| crystal | symmetry | system | measured | functional | remark | result |
|---|---|---|---|---|---|---|
| AlB3N4 | - | sheet | - | PBE+D3 | - | mean in-plane stiffness (2D Young's modulus) 185.9 N/m |
| HfGeO4 | Cmmm | (100) face, 6.5 Å thin film | - | PBE | doubtful: it includes the strain energy of another functional's geometry | surface energy σ 0.6 J m⁻² |
| Ru2TaTi | P4/mmm | (110) face, 4.3 Å thin film | - | PBEsol | - | surface energy σ 2.5 J m⁻² |
| Nb3Mo4 | C2/m | (001) surface, 7.1 Å film | - | LDA | - | calculated bandgap 0.0 eV |
| tungstenite (WS2) | P63/mmc | freestanding sheet, 5 layers thick | WS2 (P63/mmc): optical gap 2.01 eV (nanostructure, 1 layer, photoluminescence) | r2SCAN+rVV10 | - | calculated bandgap 1.2 eV |
| Li2SnWO6 | R3 | Hg substituting for Li (site 1 of 2), 1 in 8 | - | PBEsol | - | substitution energy 5.3 eV |
| NbZrO4 | P-4m2 | neutral Nb vacancy, vs. pure elements, 24 atoms/cell | - | PBE | - | energy of formation 2.3 eV |
| AlGaCu2O4 | P-3m1 | Hg on the Al site, substituted fraction x = 1/4 | - | PBEsol | - | unit-cell edge length a 3.000 Å; c 11.36 Å; mean dopant-site bond length (CN = 6) 2.213 Å; change in average atomic volume 6.134 % |